Calculated properties

intermetallic MnPd in Pm-3m, on the r2SCAN structure / RPA (remark: from α-Mn) / formation energy from the elements -0.6 eV per atom
c-Zr3N4 / HSE / volume 11 Å³/atom; vs measured: volume 10.94 Å³/atom (diffraction)
AlB2-type CrB2 in P6/mmm / r²SCAN+D3 / K0 236 GPa; vs measured: bulk modulus 228 GPa
chalcopyrite LiInTe2 / r²SCAN+rVV10 / lattice parameter a 6.441 angstrom / lattice constant c 12.598 angstrom; vs measured: a = 6.398, c = 12.46 Å (chalcopyrite)
barium manganese fluoride BaMnF4 in Cmc2_1 / BEEF-vdW / elastic constant C33 68.2 GPa / elastic constant C44 13.6 GPa / elastic constant C66 18.9 GPa
spinel CoCr2O4 in Fd-3m, on the r2SCAN+U structure / GGA-PBEsol (remark: on the structure from r²SCAN+U) / clamped-ion dielectric permittivity ε(∞) 15.9
indium vanadium oxide InVO4 in Cmcm / SCAN / K0 89 GPa; vs measured: bulk modulus 69 GPa (CrVO4-type)
thallium mercury telluride Tl2Hg3Te4 in C2/c / revPBE (remark: it relaxed far from the starting structure) / volume 52 Å³/atom; vs measured: volume 31.42 Å³/atom (293 K, diffraction)
zircon-type YPO4, on the r2SCAN structure / B3LYP / theoretical bandgap 8.1 eV; vs measured: optical gap 8.55 eV (powder, 7 K, exciton peak in VUV luminescence excitation spectrum)
CuSO4·5H2O in P-1 / GGA-PBE / lattice parameter a 5.989 angstrom / unit cell dimension b 6.063 angstrom / lattice constant c 11.347 angstrom / α 78.89 degrees / lattice parameter β 81.96 degrees / unit-cell parameter γ 74.40 degrees; vs measured: a = 5.968, b = 6.096, c = 10.637 Å (single crystal, 100 K, single-crystal X-ray diffraction, on the paper's own axes)
gallium tin sulfide Ga4SnS7 in Pc / MS2 / formation energy from the elements -0.7 eV per atom
CsYTe3O8 in R-3 / B3LYP / theoretical Eg^dir 5.13 eV
Pd / revPBE+D3 / volume 14 Å³/atom; vs measured: volume 14.75 Å³/atom (diffraction)
GdRu2 in P63/mmc / PBE+D3 / volume 18 Å³/atom
calcium iron oxide Ca2Fe2O5 in Pnma / BLYP / polycrystalline shear modulus G 48.0 GPa / Young's modulus of a randomly oriented polycrystal 126 GPa / Poisson's ratio of a randomly oriented polycrystal 0.314 / elastic constant C11 179 GPa / elastic constant C12 84.7 GPa / elastic constant C13 76.9 GPa
SiB6 in Pm-3m / B3LYP / volume 10 Å³/atom; vs measured: volume 10.06 Å³/atom (diffraction)
cerium ruthenium phosphide CeRu4P12 in Im-3, on the r2SCAN structure / CAM-B3LYP / theoretical bandgap 2.0 eV; vs measured: band gap 0.08 eV (filled skutterudite, NMR)
hexagonal ReB2 / rVV10 / polycrystalline shear modulus G 269 GPa / Young's modulus of a randomly oriented polycrystal 634 GPa / Poisson's ratio of a randomly oriented polycrystal 0.179 / elastic constant C11 629 GPa / elastic constant C12 146 GPa / elastic constant C13 117 GPa; vs measured: shear modulus 276 GPa (polycrystal, 300 K, resonant ultrasound spectroscopy), Young's modulus 712 GPa (polycrystal, nanoindentation), Poisson's ratio 0.163 (polycrystal, 300 K, resonant ultrasound spectroscopy), C11 674 GPa (hexagonal ReB2 type, 295 K, resonant ultrasound spectroscopy), C12 192 GPa (hexagonal ReB2 type, 295 K, resonant ultrasound spectroscopy), C13 185 GPa (295 K, resonant ultrasound spectroscopy)
α-Fe2O3 in R-3c / vdW-DF-cx / polycrystalline shear modulus G 76.2 GPa / Young's modulus of a randomly oriented polycrystal 200 GPa / Poisson's ratio of a randomly oriented polycrystal 0.313 / elastic constant C11 292 GPa / elastic constant C12 134 GPa / elastic constant C13 120 GPa; vs measured: shear modulus 91 GPa, Young's modulus 228 GPa (298 K), Poisson's ratio 0.311 (298 K), C11 355.9 GPa (single crystal, 298 K, ultrasonic)
1T-ZrSe2 in P-3m1 / r²SCAN+rVV10 (remark: the highest polar mode's) / transverse optical phonon frequency at the Γ point 251 cm-1
CaV2O6 in C2/m, on the r2SCAN structure / CAM-B3LYP / theoretical Eg^dir 7.78 eV
Na2Ga2GeS6 in Fdd2, on the r2SCAN structure / an optimally tuned hybrid with spin-orbit coupling / theoretical bandgap 4.7 eV; vs measured: band gap 3.29 eV (orthorhombic)
mercury indium telluride HgIn2Te4 in I-42m / vdW-DF-cx / formation energy from the elements -0.2 eV per atom
scandium silicide Sc5Si3 in P6_3/mcm / rev-vdW-DF2 / formation energy from the elements -0.8 eV per atom; vs measured: formation enthalpy -719.1 kJ/mol (solute-solvent drop calorimetry at 1473 K)
potassium antimonide KSb in P2_1/c, on the r2SCAN+rVV10 structure / PBE0 / theoretical bandgap 1.9 eV; vs measured: band gap 0.9 eV
beta-YF3 / revPBE / lattice parameter a 6.179 angstrom / unit cell dimension b 7.021 angstrom / lattice constant c 5.019 angstrom; vs measured: a = 6.353, b = 6.85, c = 4.393 Å (diffraction, on the paper's own axes)
Ca5(BO3)3F in Cm, on the r2SCAN structure / HSE06 with spin-orbit coupling / theoretical bandgap 6.0 eV
hexagonal Pd2Ge in P-62m / HSE06+D3 / formation energy from the elements -0.7 eV per atom
NaYTe4O10 in P42/nbc, on the r2SCAN structure / B3LYP / theoretical bandgap 4.9 eV
barium terbium niobium oxide Ba2TbNbO6 in I4/m / r²SCAN+rVV10 / static εr 39; vs measured: Ba(Tb0.5Nb0.5)O3 (alloy): static permittivity 39 (ceramic, microwave frequency)
C15 HfV2 in Fd-3m / PBE0 / polycrystalline shear modulus G 70.5 GPa / Young's modulus of a randomly oriented polycrystal 178 GPa / Poisson's ratio of a randomly oriented polycrystal 0.261 / elastic constant C11 224 GPa / elastic constant C12 52.5 GPa / elastic constant C13 84.9 GPa; vs measured: Poisson's ratio 0.37 (300 K, ultrasonic), C11 128 GPa (Laves C15, 200 K), C12 102 GPa (Laves C15, 200 K)
covellite CuS / HSE (remark: without LO-TO splitting) / highest Γ-point phonon frequency 511 cm-1; vs measured: CuS (P63/mmc): highest zone-centre phonon 475 cm⁻¹ (film, Raman spectroscopy)